Computed values

With PET-MAD-S 1.6 (machine-learned potential), we obtain for CsRbAuF₆ (Cm) ((010) plane strained biaxially by +2%) a frequency of the lowest Γ-point optical mode (negative values denote imaginary frequencies) of 59.00 1/cm.

Calculations on MgCd₃ZnTe₅ (R3m) with PET-OMat-S (machine-learned potential) yield an average volume per atom of 34.6 Å³/atom.

With HSE06, we obtain for CoNiSn₄ (R3̄m) (remark: without LO-TO splitting) a top zone-centre optical mode of 210 1/cm.

Calculations on GeAsSe (Pnna) with rVV10 yield an average volume per atom of 26.7 Å³/atom. Experiment gives it a volume of 24.94 Å³/atom (diffraction).

With HSEsol+SOC, we obtain for TiNbVW (F4̄3m) (at p = 6 GPa) a D(E) averaged from about 0.2 eV below to about 0.2 eV above EF of 1.210 states/eV per atom and a ⟨vF⟩ of 4.829 10⁵ m/s.

With PBEsol, we obtain for theta-Al₂O₃ (uniaxial strain ε = +2.4% along [100]) (remark: without LO-TO splitting) a top zone-centre optical mode of 821 1/cm. In the lab, unstrained Al2O3 (corundum, R-3c) shows a highest zone-centre phonon of 751 cm⁻¹ (ceramic, Raman backscattering).

With r2SCAN+D3(BJ), we obtain for HfZrTiTe₆ (P312) a frequency of the lowest Γ-point optical mode (negative values denote imaginary frequencies) of 63.86 1/cm.

Calculations on BN (F4̄3m) (+0.75% [110]/[001] shear strain) with LDA yield a strain energy Es of 0.479 meV/atom and a shearing stress (τ) of 3.560 GPa.